At the r2SCAN+rVV10 level, IrAgBi6 in C2/m shows a volume of 30.3 Å³/atom.

According to r2SCAN+U, Ni2(O3)(SO4) in Pmn21, No. 31 has a volume of 10.3 Å³/atom.

At the r²SCAN level, La3Pd6Ga2 in Im-3m shows a volume of 20.3 Å³/atom.

At the r2SCAN+rVV10 level, Fr2LiNbSe4 in Fddd, No. 70 shows a volume of 35.9 Å³/atom.

At the r²SCAN level, Ti3Fe2Co in P-3m1, No. 164 shows a volume of 13.2 Å³/atom.

According to r²SCAN, Ag7TaS6 in Cm has a volume of 21.3 Å³/atom. When Ag7TaS6 (Pc) is measured, the volume is 20.77 Å³/atom (diffraction).

According to r²SCAN, ScPt2Au in I4/mmm, No. 139 has a volume of 16.5 Å³/atom.

According to r²SCAN, TiRh4Zn2Sn in P4/mmm has a volume of 14.4 Å³/atom.

At the r²SCAN level, Ba6Sr7 in R-3m, No. 166 shows a volume of 65.0 Å³/atom.

At the r2SCAN+rVV10 level, C9H3Co2FO6 in C2/c, No. 15 shows a volume of 10.7 Å³/atom. Experiment gives it a volume of 11.00 Å³/atom (150 K, diffraction).

According to r2SCAN+rVV10, BaB2Se4 in Cccm, No. 66 has a volume of 24.3 Å³/atom.

According to r²SCAN, La2Pd3ZnSn4 in P-4m2 has a volume of 22.8 Å³/atom.

At the r²SCAN level, La2In2Sn in Cmcm, No. 63 shows a volume of 30.9 Å³/atom.

At the r2SCAN+U level, Fr2AgFeF6 in Fm-3m, No. 225 shows a volume of 17.9 Å³/atom.

According to r²SCAN, Ba2AgIn2 in C2/m has a volume of 32.8 Å³/atom.

According to r²SCAN, ScMgIr2 in Fm-3m, No. 225 has a volume of 15.7 Å³/atom.

At the r²SCAN level, Sr6IrAg in P-31c shows a volume of 44.4 Å³/atom.

According to r²SCAN, MgRh2Al in P4/mmm, No. 123 has a volume of 13.8 Å³/atom.

According to r²SCAN, Ca2LaNi in Amm2 has a volume of 32.8 Å³/atom.

According to r²SCAN, LaPt4Si12 in Im-3, No. 204 has a volume of 17.3 Å³/atom.

According to r²SCAN, BaMg11Zn in C2/m, No. 12 has a volume of 24.4 Å³/atom.

At the r²SCAN level, K2CdAu4S4 in Ibam, No. 72 shows a volume of 25.0 Å³/atom. Measurements on it find a volume of 24.60 Å³/atom (diffraction).

At the r2SCAN+rVV10 level, Sn5Te4S in I4/mmm, No. 139 shows a volume of 30.3 Å³/atom.

According to r2SCAN+U, LiMnFeO4 in Imma has a volume of 10.1 Å³/atom.

At the r²SCAN level, Ca3Sm2UP6 in C2/m shows a volume of 24.1 Å³/atom.

According to r²SCAN, Sr2Pt3ZnGe4 in P-4m2, No. 115 has a volume of 19.7 Å³/atom.

At the r²SCAN level, Ti5S2 in C2/c, No. 15 shows a volume of 15.3 Å³/atom.

According to r²SCAN, Ti5Ni6Zn in Immm, No. 71 has a volume of 13.2 Å³/atom.

According to r²SCAN, CaMg2Ga6 in Immm, No. 71 has a volume of 20.1 Å³/atom.

According to r²SCAN, NiRuGa2 in P4/mmm has a volume of 12.8 Å³/atom.

According to r²SCAN, PtAuIn in Pmc21 has a volume of 20.9 Å³/atom.

At the r2SCAN+U+rVV10 level, CsCoBr4 in I4122, No. 98 shows a volume of 42.3 Å³/atom.